CsSnCl₃ (Pnma)
functional: r2SCAN+rVV10
mean atomic volume: 33.3 Å^3/atom
observed: CsSnCl3 (Pm-3m): volume = 33.35 Å³/atom (diffraction)

YBiAlRhO₆ (P-1)
functional: r²SCAN
mean atomic volume: 11.2 Å^3/atom

CaNiO3 (R-3)
functional: r2SCAN+U+rVV10
mean atomic volume: 11.1 Å^3/atom

MgNi₈Zn₁₁Ge₄ (Imm2)
functional: r2SCAN+rVV10
mean atomic volume: 13.0 Å^3/atom

Na₆Bi₂O (C2/c)
functional: r2SCAN+rVV10
mean atomic volume: 24.6 Å^3/atom

2H-VS₂
functional: r2SCAN+rVV10
mean atomic volume: 17.7 Å^3/atom

Pd₃Au₇ (Cm)
functional: r²SCAN
mean atomic volume: 16.7 Å^3/atom

Mn₃Pt₄Al (I4/mmm)
functional: r²SCAN
mean atomic volume: 14.7 Å^3/atom

LaAlN (P4/nmm)
functional: r2SCAN+rVV10
mean atomic volume: 18.1 Å^3/atom

AcThO₂N (P-3m1)
functional: r2SCAN+rVV10
mean atomic volume: 17.0 Å^3/atom

NaInSi₂P₄ (I-4)
functional: HSE06
mean atomic volume: 21.7 Å^3/atom

Ca26ThC27Se9 (P-6m2)
functional: B3LYP
mean atomic volume: 19.7 Å^3/atom

CoB2 (P21/m)
functional: r²SCAN
mean atomic volume: 7.7 Å^3/atom

SrCu2SiSe4 (C2)
functional: r2SCANh
mean atomic volume: 23.6 Å^3/atom

alpha-Fe2O3 (R-3c)
functional: PBEsol
mean atomic volume: 9.5 Å^3/atom
observed: volume = 10.06 Å³/atom (diffraction)

Cu₂MgO₄ (I4₁/amd)
functional: r2SCAN+U
mean atomic volume: 11.2 Å^3/atom

Fe₄Co₂GaSb₂ (Cmcm)
functional: r²SCAN
mean atomic volume: 15.8 Å^3/atom

Sr₂₄MnNbW₆N₃₂ (Cm)
functional: r2SCANh
mean atomic volume: 19.2 Å^3/atom

CaNb₂O₄ (Cmcm)
functional: r²SCAN
mean atomic volume: 11.9 Å^3/atom
observed: CaNb2O4 (Pbcm): volume = 12.55 Å³/atom (diffraction)

MgZnO₂ (Cmmm)
functional: r2SCAN+rVV10
mean atomic volume: 12.2 Å^3/atom

NiAs-type CoSb
functional: r²SCAN
mean atomic volume: 16.7 Å^3/atom
observed: volume = 16.79 Å³/atom (diffraction)

Ra₂InSb₂F (P4₂/mcm)
functional: r2SCAN+rVV10
mean atomic volume: 34.4 Å^3/atom

TaNi4IrAuTe2 (C2/m)
functional: r²SCAN
mean atomic volume: 16.6 Å^3/atom

Ca₉In₃O₂ (C2/m)
functional: r²SCAN
mean atomic volume: 25.8 Å^3/atom

Ba₂PdGeSi₂ (Pmm2)
functional: r2SCAN+rVV10
mean atomic volume: 25.9 Å^3/atom

Li₂CeCl₆ (P4₂/mnm)
functional: r²SCAN
mean atomic volume: 24.4 Å^3/atom

Ba8S7 (Fm-3m)
functional: HSE06
mean atomic volume: 35.3 Å^3/atom

Ba₄Sr₅B₆N₁₂ (P-43m)
functional: r²SCAN
mean atomic volume: 17.7 Å^3/atom

ThMn2SiC (Cmcm)
functional: SCAN
mean atomic volume: 15.5 Å^3/atom

AcW₂Si₂C (P4/mmm)
functional: r²SCAN
mean atomic volume: 17.0 Å^3/atom

Ba₂SrLaRu₂Nb₂O₁₂ (P4₂/nnm)
functional: r²SCAN
mean atomic volume: 13.0 Å^3/atom

LaAl₃C₃ (P6₃/mmc)
functional: r2SCAN+rVV10
mean atomic volume: 13.4 Å^3/atom